crystal  space group  case  experimental value  theory  bulk modulus [GPa]
N2 Sc1 Ti1  I4₁/amd, no. 141  -  -  GGA-PBEsol  256
Mn2 O21 Pb7 Si6  P1̄, no. 2  -  -  r²SCAN  52
Ba2CuO3  Cmcm  -  -  r2SCAN+U  89
B4 O7 Sr1  Pmn2₁, no. 31  -  -  r²SCAN  160
Au1 Na1 O8 Sc2 Zn4  R3̄m, no. 166  -  -  GGA-PBEsol  132
Li1 Mo2 O6  R3, no. 146  -  -  r2SCAN+rVV10  114
Y2AgInTe4  R3m  -  -  r2SCAN+rVV10  40
N4 Pa2 Sn1 Te1 Th2  P4/mmm, no. 123  -  -  r²SCAN  97
Bi1 Ra4 Sn1  I4mm, no. 107  -  -  r²SCAN  20
In4Bi3  I-43d  -  -  r2SCAN+rVV10  50
Ca1 Fe3 Mg1 N8 Si3  P4̄, no. 81  -  -  r²SCAN  180
Be1 Si1 Y1  I4₁md, no. 109  -  -  r²SCAN  99
In4 Li1 Se5  R3̄m, no. 166  -  -  r²SCAN  43
Ca1 Co2 O4  P6̄, no. 174  no spin  -  r²SCAN  214
TlBiSe2  Fd-3m  -  TlBiSe2 (R-3m): bulk modulus = 35.1 GPa (powder, equation of state under pressure)  r²SCAN  43
GaAlGeSiAs2  P63mc  -  -  r2SCAN+rVV10  78
Ca1 N4 Re2  Pnnm, no. 58  -  -  r²SCAN  201
Ag2GaAlTe4  I-42m  -  -  r2SCAN+rVV10  50
Ga1 Ge4 Ni11 O24 Si2  P3̄m1, no. 164  -  -  r²SCAN  209
As1 Cu1 In2 Te2  I4̄m2, no. 119  -  -  r2SCAN+rVV10  55
O9 Pb2 V3  P3̄m1, no. 164  -  -  r²SCAN  207
Be6 O8 Si1  P4̄2m, no. 111  -  -  r²SCAN  195
As5 Ga5 Se4 Si2  C2, no. 5  -  -  r2SCAN+rVV10  39
Ta3Ru2  R-3m  -  -  r²SCAN  255